DFT results

In the lab, unstrained InN (P63mc) shows a volume of 15.39 Å³/atom (diffraction). Within optB88-vdW, rock-salt indium nitride (-1.5% [110] uniaxial strain) is found to have a volume of 13 Å³ per atom. In the lab, unstrained NbB2 (P6/mmm) shows a band gap of 0 eV (a metal, no gap). Within r2SCAN+D3(BJ)+SOC, AlB2-type niobium diboride (#191) (shear strain of +3.6% between the [11$\bar{2}$0] and [0001] directions) is found to have a calculated band gap of 0.0 eV. Within r2SCAN, Cs₂ThBr₅I (I4mm) (-0.8% uniaxial deformation along [100]) (remark: without LO-TO splitting) is found to have a top optical phonon of 189 cm⁻¹. Within HSE06+D3(BJ), AuRhF$_{4}$ (#65) is found to have a volume of 15 Å³ per atom. Within LDA, Al$_{2}$SeSI$_{2}$ (#2) (remark: doubtful: it relaxed to a cell whose proportions differ from the given one's by over 8%) is found to have a bulk modulus of 16 GPa. Within optB88-vdW, CuIr$_{3}$ (#65) (+2.4% [100] uniaxial strain) is found to have a volume of 14 Å³ per atom. PdPt$_{3}$Zn$_{4}$ (#123) was studied in N12 (remark: without LO-TO splitting), where its top optical phonon equals 216 cm⁻¹. PbCdSn$_{2}$Sb$_{4}$ (#82) was studied in r2SCAN, where its lowest optical phonon at the zone centre (negative if imaginary) equals 21.66 cm⁻¹. Within vdW-DF-cx, HfPdAgZn (#216) is found to have a volume of 16 Å³ per atom. Within r2SCAN+D3(BJ)-ATM, LiIrSe2 (P-3m1) (remark: without LO-TO splitting) is found to have a top optical phonon of 310 cm⁻¹. Within PBEsol, Sc$_{2}$SeP (#194) is found to have a volume of 19 Å³ per atom. BaMgAuAg (#160) was studied in HSE06, where its volume equals 28 Å³ per atom.